| Formula | Space group | System | experiment | Method | Result |
|---|---|---|---|---|---|
| wurtzite GaAs | P63mc | - | a = 3.989, c = 6.564 Å (powder); GaAs (cubic, F-43m): density = 5.32 g/cm³ (298 K) | HSE | length of lattice vector a 4.007 Å; cell parameter along the c axis 6.599 Å; mass density 5.236 g/cm³; average nearest-neighbor distance ⟨dNN⟩ 2.458 Å; shortest center-to-vertex distance in the As coordination polyhedron 2.458 Å; longest As–neighbour distance in the first coordination sphere 2.469 Å |
| NiAs-type AlAs | P63/mmc | - | - | RPA@r2SCAN | ΔE relative to the ZB phase 314.9 meV/atom |
| YLuSbTe | C2/m | - | - | r2SCAN+D3(BJ)-ATM | cell volume per atom 28.3 Å³ per atom |
| Zr3GeO8 | I-42m | +2% biaxial strain in the (110) plane | - | GGA-PBEsol | energy relative to the unstrained structure 8.892 meV/atom; mean in-plane normal stress in the tension-positive convention 6.305 GPa |
| RbCdSb | P63/mmc | - | - | MGGAC | effective mass of electrons 0.10 m0 |
| ordered Zn0.2Hg0.8S0.2Se0.2Te0.6 | Cm | - | - | r²SCAN | mass density 7.397 g/cm³; average nearest-neighbor distance ⟨dNN⟩ 2.640 Å; length of lattice vector a 23.20 Å; b-axis length 4.397 Å; cell parameter along the c axis 6.218 Å; angle between the a and c axes of the conventional cell 105.4 ° |
| TiTaRuAl5 | P4/mmm | - | - | DFT-LDA | computed energy gap 0.00 eV |
| InAl3P3N | P3m1 | - | - | r²SCAN | cell volume per atom 19.0 Å³ per atom |